DFT results

According to GGA-PBE, WZr4C5 (R-3m, no. 166) (remark: doubtful: it includes the strain energy of another functional's geometry) has an enthalpy of formation of -0.73 eV atom⁻¹.

According to MACE-MPA-0 (machine-learned potential), brownmillerite-type In2Sr2O5 (+1.6% uniaxial strain along [100]) has a total energy per atom referenced to zero strain of 1.136 meV atom⁻¹ and a tension-positive uniaxial stress of 1.416 GPa.

According to GGA-PBEsol, HgCd2Te3 (I-4m2, no. 119) (-1.6% biaxial strain in the (001) plane) (remark: without LO-TO splitting) has a maximum zone-center phonon frequency (no LO-TO splitting) of 152 1/cm.

At the PET-MAD-S 1.6 (machine-learned potential) level, AlCdY3S7 (P6_3, no. 173) shows an average volume per atom of 21.3 Å³/atom.

At the bond-order (force field) level, Cd2SeTe (R3m) (+2% biaxial strain in the (0001) plane) shows an average volume per atom of 31.4 Å³/atom.

According to GGA-PBE, ZnCdMgO3 (Imm2, no. 44) (-1.5% uniaxial strain along [100]) (remark: doubtful) has a static εr of 9.9.

At the GGA-PBEsol level, Ti3NbO8 (C2/m, no. 12) (-2% biaxial strain in the (001) plane) shows an average volume per atom of 10.5 Å³/atom.

According to r²SCAN, cubic perovskite BiAlO3 has an enthalpy of formation of -2.19 eV atom⁻¹.

According to PET-MAD-S 1.6 (machine-learned potential), VSr2AlO6 (P4/mmm, no. 123) has a stiffness matrix element C44 of 141.5 GPa, a Poisson's ratio (Hill) of 0.220, a longitudinal wave velocity of the polycrystalline aggregate of 8.093 km/s, a shear sound speed (polycrystalline) of 4.848 km/s and a Debye temperature from elastic constants of 718.0 K.

According to GGA-PBE, Zn5MgO6 (P3m1, no. 156) (+1.6% biaxial strain in the (10-10) plane, other dimensions held) (remark: doubtful: the differences between the cells may be largely numerical noise or rounding) has a CBM effective mass of 0.17 mₑ.

According to GGA-PBE, rutile HfO2 (P42/mnm) (+3% biaxial strain in the (001) plane) has an average volume per atom of 13.4 Å³/atom. In experiments on unstrained HfO2 (P21/c), the volume is 11.53 Å³/atom (diffraction).

At the r²SCAN+D3(BJ) level, paraelectric SbSI (Pnma) (+2.4% uniaxial strain along [010], other dimensions held) (remark: doubtful) shows a hole effective mass (harmonic mean over directions) of 0.589 mₑ.

At the MACE-MPA-0 (machine-learned potential) level, V2NbSi6 (C222, no. 21) shows a lowest Γ-point phonon frequency excluding acoustic modes (imaginary reported as negative) of 178.8 1/cm.

According to GGA-PBEsol, Sc3GaN4 (P-43m, no. 215) has a static εr of 12.8.

According to revTPSS, Mn2Cd4S3Se3 (P3m1, no. 156) (on the lattice of Cd4Zn2S3Se3) (remark: doubtful: the run may have ended in a false, metastable or unconverged electronic or spin state) has a calculated electronic band gap of 0.18 eV.

At the GGA-PBE level, Mo4TiZrN6 (P-3m1, no. 164) shows an enthalpy of formation of -0.74 eV atom⁻¹.